ordered MgIn0.5Al1.5O4 in R-3m / r2SCAN+D3(BJ)-ATM / computed bandgap energy 4.32 eV
ordered BaSr0.5Ca0.5Sb in P-4m2 / WC (remark: doubtful: the average over energy may be far from the value at the Fermi level itself, and can even change the other way) / density of states N(E) averaged over approximately EF ± 0.2 eV 1.706 states/eV per atom
Tl3H2F in I4/mmm / DFT-PBEsol (remark: without LO-TO splitting) / highest Γ-point phonon frequency 704 cm^-1
FePtNi10 in C2/m, -2.4% strain applied along the [010] axis / DFT-PBEsol / computed bandgap energy 0.00 eV
BAl2N3 in Cmc21 / DFT-PBEsol / lowest zone-centre optic mode frequency (negative when imaginary) 267.1 cm^-1 / Tr(κL)/3 at 300 K 102.5 W/(m·K) / average lattice thermal conductivity of the isotopically pure crystal at 300 K 103.7 W/(m·K)
CoIrAg in I4mm / DFT-r2SCAN (remark: without LO-TO splitting) / highest Γ-point phonon frequency 241 cm^-1
ordered Cd0.25Hg0.75Te0.75Se0.25 in Cm / PET-OMat-S (machine-learned potential) / K0 36 GPa
RhSn2 in Fm-3m / SCAN / volume per atom 21.0 Å^3/atom [observed: RhSn2 (I4/mcm): volume 19.37 Å³/atom (diffraction)]